Computed values

r2SCAN+U run on SrNiCmO4 (No. 107) finished: volume = 13 Å³ per atom
r2SCAN run on Pd5AgAs (P4/mmm) finished: volume = 16 Å³ per atom
r2SCAN+U run on monoclinic erbium nickelate finished: volume = 10 Å³ per atom [lab value: volume 10.52 Å³/atom (diffraction)]
r2SCAN+rVV10 run on La4SnPTe2 (P2/m) finished: volume = 33 Å³ per atom
r2SCAN run on Ti5In2 (No. 12) finished: volume = 18 Å³ per atom
r2SCAN+rVV10 run on Rb3FeSe4 (No. 5) finished: volume = 33 Å³ per atom
r2SCAN run on NiAuSe2 (No. 11) finished: volume = 20 Å³ per atom
r2SCAN run on Mg5Zn4 (P63/mcm) finished: volume = 18 Å³ per atom